Calculated properties

When RbCl (Fm-3m) is measured, the electron affinity is 0.5 eV (film, photoelectric yield with synchrotron radiation). the B1 RbCl (0 0 1) surface (thickness t = 13.1 Å) was studied in HSE, where its CBM depth below vacuum equals 0.94 eV.
the rhombohedral BiTlSeTe (11-20) surface [R3m] (thickness t = 6.5 Å) was studied in LDA, where its CBM depth below vacuum equals 4.44 eV.
the chalcopyrite-type InCuTe2 (1 1 0) surface (thickness t = 6.5 Å) was studied in LDA, where its CBM depth below vacuum equals 4.81 eV.
The (11-20) surface of InGa4As4Sb [R3m] (6.2 Å film) was studied in HSEsol, where its CBM depth below vacuum equals 4.61 eV.
In the lab, BaS (cubic, Fm-3m) shows an electron affinity of 0.84 eV (800 K). the NaCl-type BaS (1 1 0) surface (thickness t = 15.7 Å) was studied in PBE+D3(BJ), where its CBM depth below vacuum equals 2.10 eV.
Within PBE+D3(BJ), the orthorhombic ordered Mg0.25Zn0.75O (0 1 0) surface [Amm2] (thickness t = 7.8 Å) (remark: doubtful: the cell's symmetry or starting geometry may have kept it from a lower structure) is found to have a CBM depth below vacuum of 5.48 eV.
Within GGA-PBE, the orthorhombic Ag2GeS3 (0 1 0) surface [Cmc2_1] (thickness t = 10.6 Å) is found to have a CBM depth below vacuum of 4.69 eV.
Within PBE+D3(BJ), an isolated sheet of monoclinic Sb2S3 [C2/m] (1L nanosheet) is found to have a CBM depth below vacuum of 4.70 eV.
The (010) surface of KHS [P21/m] (12.2 Å film) was studied in GGA-PBE, where its CBM depth below vacuum equals 1.73 eV.
An isolated sheet of monoclinic ordered Hf0.5Zr0.5S2 [C2/m] (1L nanosheet) was studied in HSE06@PBE, where its CBM depth below vacuum equals 4.74 eV.
Within PBE+D3(BJ), a sheet of HfZrS3Se [Cm] (1 layer) is found to have a CBM depth below vacuum of 5.19 eV.
Within WC, the orthorhombic ordered Sc0.6Al0.4N (0 1 0) surface [Immm] (thickness t = 8.8 Å) is found to have a CBM depth below vacuum of 3.02 eV.
An isolated sheet of rhombohedral Sb2SeTe2 [R3m] (3L) was studied in r²SCAN+D4 (remark: doubtful), where its CBM depth below vacuum equals 4.07 eV.
Within SCAN, a sheet of HfZrSeS2O3 (remark: doubtful) is found to have a CBM depth below vacuum of 4.22 eV.
Within HSEsol, an isolated sheet of rhombohedral GeCrTe3 [R-3] (2L) is found to have a CBM depth below vacuum of 4.46 eV.
Within HSE06@PBE, an isolated sheet of monoclinic BiSb3Se3Te3 [Cm] (2L) (remark: doubtful) is found to have a CBM depth below vacuum of 4.72 eV.